First-principles data

rhombohedral Sn7C3Ge4 (space group R3m, no. 160); PET-MAD-S 1.6 (machine-learned potential); C44 27.41 GPa; VRH Poisson's ratio 0.283; estimated Vickers hardness (empirical correlation) 5.130 GPa; longitudinal sound velocity vl (polycrystalline) 4.322 km/s; shear sound speed (polycrystalline) 2.379 km/s; Debye temperature ΘD from the average sound velocity 278.1 K
tetragonal PbSrHf2O6 (space group P4/mmm, no. 123); SevenNet-0 (machine-learned potential); C44 71.32 GPa; VRH Poisson's ratio 0.278; longitudinal sound velocity vl (polycrystalline) 5.709 km/s; shear sound speed (polycrystalline) 3.168 km/s; Debye temperature ΘD from the average sound velocity 433.2 K
tetragonal CSi9 (space group I-4m2, no. 119); MACE-MPA-0 (machine-learned potential); C44 66.53 GPa
trigonal Ge3S2Se (space group P-3m1, no. 164); PET-OMat-S (machine-learned potential); C44 52.32 GPa; VRH Poisson's ratio 0.254; longitudinal sound velocity vl (polycrystalline) 4.657 km/s; shear sound speed (polycrystalline) 2.675 km/s; Debye temperature ΘD from the average sound velocity 320.8 K
LaLuCO (space group R3m); SevenNet-0 (machine-learned potential); C44 28.12 GPa; VRH Poisson's ratio 0.354; longitudinal sound velocity vl (polycrystalline) 4.318 km/s; shear sound speed (polycrystalline) 2.050 km/s; Debye temperature ΘD from the average sound velocity 269.4 K
trigonal CdHgZnS3 (space group P3m1, no. 156); Stillinger-Weber (force field); C44 27.25 GPa; VRH Poisson's ratio 0.314; longitudinal sound velocity vl (polycrystalline) 4.605 km/s; shear sound speed (polycrystalline) 2.399 km/s; Debye temperature ΘD from the average sound velocity 280.6 K
hexagonal diamond Sn (space group P6_3/mmc, no. 194); MACE-MPA-0 (machine-learned potential); C44 16.65 GPa; VRH Poisson's ratio 0.320; estimated Vickers hardness (empirical correlation) 2.411 GPa; longitudinal sound velocity vl (polycrystalline) 3.296 km/s; shear sound speed (polycrystalline) 1.697 km/s; Debye temperature ΘD from the average sound velocity 172.1 K; vs observed: Sn (I41/amd): Vickers hardness 5 kgf/mm² (typical value), longitudinal speed of sound 3.32 km/s (298 K), transverse speed of sound 1.67 km/s (293 K, isotropic solid), Debye temperature 200 K (compiled low-temperature limit); Sn (tetragonal, I41/amd): Poisson's ratio 0.33 (298 K)
CsRbOs4O12 (space group I-4m2); MACE-MPA-0 (machine-learned potential) (remark: doubtful); C44 70.56 GPa; VRH Poisson's ratio 0.285; longitudinal sound velocity vl (polycrystalline) 5.206 km/s; shear sound speed (polycrystalline) 2.856 km/s; Debye temperature ΘD from the average sound velocity 384.1 K